Simulation summary

Crystal; Symmetry; System; Functional; Atomic volume [Å³/atom]; measured
fcc copper; -; -; SevenNet-l3i5 (machine-learned potential); 11.8; volume = 11.60 Å³/atom (diffraction)
rock-salt YSe; Fm-3m; -; r²SCAN; 23.9; volume = 23.19 Å³/atom (diffraction)
rhombohedral Ge2As2STe4; R3m, rhombohedral; (0001) in-plane biaxial strain of +1%; rev-vdW-DF2; 27.0; -
monoclinic CoPt2Ni3; Cm, monoclinic; (100) in-plane biaxial strain of +0.8%; PBEsol; 12.3; -
PbSnS2; R3m; -; LDA; 30.3; -
monoclinic MgZnO2; Cm, monoclinic; -; PBEsol+D3(BJ); 11.7; -
Sn3Si7; R3m; -; r²SCAN; 24.3; -
trigonal AgCu2Au; P3m1, trigonal; -; vdW-DF-cx; 14.7; -